DFT results

monoclinic Ni<sub>2</sub>Cu<sub>3</sub>Al<sub>2</sub> (space group #12) by GGA-PBEsol -> mean atomic volume 12 Å^3/atom
α-quartz silicon dioxide by AM05 -> mean atomic volume 13 Å^3/atom; vs lab value: volume = 12.55 Å³/atom (diffraction)
Pt (space group Fm-3m), +2.25% biaxial strain in the (111) plane by r²SCAN+SOC -> mean atomic volume 16 Å^3/atom; vs lab value: unstrained Pt (Fm-3m): volume = 15.08 Å³/atom (diffraction)
B2 PdAl (space group Pm-3m) by HSE (remark: doubtful: it includes the strain energy of another functional's geometry) -> heat of formation -1.0 eV/atom; vs lab value: PdAl (phase not stated): formation enthalpy = -180 kJ/mol